Task: estimate the PBEsol result for manganese monoselenide (MnSe) (#194) (+1.5% equibiaxial strain in (10-10), other strain components zero).
Answer: computed band gap 0.00 eV
In the lab, unstrained MnSe (NaCl type, Fm-3m) shows a band gap of 2.5 eV.

Q: What does PBEsol give for CsI3Ni (#194)?
A: The computed band gap is 0.53 eV.
As measured, CsI3Ni (P63/mmc) has an optical gap of 1.47 eV (powder, diffuse reflectance).

Q: What does PBE give for Li2Nb2O3S3 (R3)?
A: The computed band gap is 0.64 eV.

Task: estimate the PBE+SOC result for N6NbZr5 (#164).
Answer: computed band gap 0.00 eV

Task: estimate the PBE result for C2GePb3 (#20).
Answer: computed band gap 0.00 eV

Q: What does B3LYP give for Y2Sc3GaN6 (P3m1)?
A: The computed band gap is 1.70 eV.

Task: estimate the PBE+D3(BJ) result for AgInOTe (P3m1).
Answer: computed band gap 0.00 eV

Task: estimate the HSE06@PBE result for wurtzite aluminium antimonide (-0.5% biaxial strain parallel to (11-20)).
Answer: computed band gap 1.54 eV
When unstrained AlSb (F-43m) is measured, the band gap is 1.6 eV (300 K).

Q: What does HSE06 give for ordered In0.25Sc0.75N (#25) (+1% biaxial strain parallel to (001))?
A: The computed band gap is 2.41 eV.

Task: estimate the PBE result for an atomically thin sheet of GST-124 (GeSb2Te4) (isotropic in-plane strain of +1%).
Answer: computed band gap 0.22 eV

Q: What does PBE0@PBE give for ordered WSe0.25S1.75 (#8) (-3.6% biaxial strain parallel to (100))?
A: The computed band gap is 2.10 eV.

Q: What does PBE give for ordered AlAs0.25Sb0.75 (#160) (+1% biaxial strain parallel to (0001))?
A: The computed band gap is 0.31 eV.